First-principles data

rSCAN gives NaLaHfTiO6 (F-43m) a calculated VBM–CBM gap of 2.9 eV. When unstrained WS2 (2H, P63/mmc) is measured, the band gap is 1.35 eV. HSE06 gives WS2 (P63/mmc) (on the lattice of WSe2) a calculated VBM–CBM gap of 1.1 eV. Measurements on GaAs (phase not stated) find a band gap of 1.43 eV (low-temperature grown). GW (G0W0 from PBE) predicts that wurtzite GaAs (P63mc) (at 0.5 GPa) has a calculated VBM–CBM gap of 0.9 eV. HSE03 predicts that InGa3TeSe3 (P3m1) (+2.4% shear strain between [1-100] and [11-20]) has a calculated VBM–CBM gap of 0.8 eV. PBEsol predicts that NiFe (R-3m) (+1% strain applied along the [11-20] axis) has a calculated VBM–CBM gap of 0.0 eV. As measured, MgZn2O3 (alloy, P63mc) has a band gap of 3.99 eV (film, optical transmission). revPBE predicts that MgZn2O3 (Cm) has a calculated VBM–CBM gap of 1.5 eV. PBE predicts that Ag2CuSn (Pmn21) (sheared by +2.25% between the [001] and [100] axes) has a calculated VBM–CBM gap of 0.0 eV. r²SCAN gives PbBiFeTiO6 (Imm2) (+1% biaxial strain in the (001) plane) a calculated VBM–CBM gap of 1.5 eV. r²SCAN predicts that Sr2HfPbO6 (Fm-3m) (at 3 GPa) has a calculated VBM–CBM gap of 3.4 eV. PW91 predicts that MgBi2O5 (Cmcm) has a calculated VBM–CBM gap of 0.0 eV. Experiment gives unstrained LiNbO3 (ferroelectric, congruent, R3c) an optical gap of 3.94 eV (UV-VIS absorption). HSE06 predicts that LiNbO3 (P21/c) (-0.75% uniaxial strain along [100]) has a calculated VBM–CBM gap of 4.9 eV. PBE gives InGa3N2As2 (Pm) a calculated VBM–CBM gap of 0.0 eV.